First-principles data

| crystal | space group | system | method | remark | result | lab value |
|---|---|---|---|---|---|---|
| Ba2SbNbO6 | P4/mmm | - | MACE-MPA-0 (machine-learned potential) | - | arithmetic mean of the Voigt and Reuss shear moduli 55.33 GPa; Young's modulus (Voigt–Reuss–Hill average) 141.2 GPa; C11 215.6 GPa; C12 61.21 GPa; C13 56.97 GPa; C33 170.6 GPa | - |
| tetragonal MnFeNi2 | I-4m2 | - | MEAM (force field) | - | arithmetic mean of the Voigt and Reuss shear moduli 60.95 GPa; Young's modulus (Voigt–Reuss–Hill average) 163.1 GPa; C11 220.3 GPa; C12 152.3 GPa; C13 134.0 GPa; C33 225.4 GPa | - |
| monoclinic Na2Cr2SnO6 | C2/m | - | PBE+U | - | formation energy per atom -2.2 eV per atom | - |
| WMoSeSTe2 | P3m1 | - | rev-vdW-DF2 | - | mean atomic volume 22 Å³/atom | - |
| W3MoS7Se | P3m1 | - | r2SCAN+D3(BJ) | - | formation energy per atom -1.0 eV per atom | - |
| Co2NiSi6 | I4/mmm | +2.4% biaxial strain in the (001) plane, other dimensions held | GGA-PBEsol | - | average DOS within approximately ±0.2 eV of the Fermi level 0.259 states/eV per atom; strain energy per atom 17.34 meV per atom; avg. in-plane stress (+ = tension) 8.648 GPa | - |
| orthorhombic ZrTaC2 | Pmm2 | -1% biaxial strain in the (010) plane | MACE-MPA-0 (machine-learned potential) | - | mean atomic volume 12 Å³/atom | - |
| cubic Li3In | Fm-3m | +3% uniaxial strain along [110], other dimensions held | SevenNet-0 (machine-learned potential) | - | strain energy per atom 2.058 meV per atom; applied uniaxial stress (σ > 0 for tension) 1.213 GPa | - |
| monoclinic ordered Zr0.5Hf0.5O2 | P21/c | - | r²SCAN | - | m_h* (harmonic average over directions) 2.006 m_e | - |
| cubic TiO2 | Fm-3m | on the lattice of ZrO2 | r2SCAN+SOC | - | calculated minimum direct energy gap 1.736 eV | unstrained TiO2 (anatase, I41/amd): smallest direct gap = 3.98 eV (experiment quoted from earlier work) |
| rhombohedral Sr2BN2Br | R-3m | -3% biaxial strain in the (0001) plane | GGA-PBEsol | without LO-TO splitting | highest-frequency Γ mode without LO–TO splitting 1750 cm-1 | - |
| tetragonal Na2Mg2CS | P4mm | - | GGA-PBEsol | - | unit-cell parameter a 4.081 Å; lattice constant c 6.470 Å; volumetric mass density 2.137 g/cc; average nearest-neighbor distance 2.444 Å | - |
| monoclinic YInN2 | Pm | - | GGA-PBE | doubtful: it includes the strain energy of another functional's geometry | formation energy per atom -0.7 eV per atom | - |
| SnO2 | P3221 | - | HSE | - | calculated bandgap energy 3.4 eV | SnO2 (phase not stated): band gap = 3.6 eV (macroscopic bulk) |
| tetragonal Ba2SrCaTi4O12 | I4/mmm | +2% biaxial strain in the (110) plane | DFT-LDA | - | (110) out-of-plane strain -1.372 % | - |
| rhombohedral Rh3Cu3In2 | R-3m | - | GGA-PBE | - | average DOS within approximately ±0.2 eV of the Fermi level 0.721 states/eV per atom | - |